| crystal | space group | functional | remark | volume [Å³ per atom] | expt. |
|---|---|---|---|---|---|
| C14H8Se2 | P21/c | PET-OMAD-S+D3(BJ) (machine-learned potential) | - | 10.9 | volume = 12.07 Å³/atom (298 K, diffraction) |
| RhNi4 | I4/mmm | r2SCAN+rVV10 | - | 11.2 | - |
| cuprous oxide (Cu2O) | Fm-3m | DFT-PBEsol | - | 10.9 | Cu2O (Pn-3m): volume = 12.96 Å³/atom (diffraction) |
| Zr3MoCo2Cu2 | P4mm | SevenNet-l3i5 (machine-learned potential) | doubtful: it relaxed to a cell whose proportions differ from the given one's by over 8% | 15.9 | - |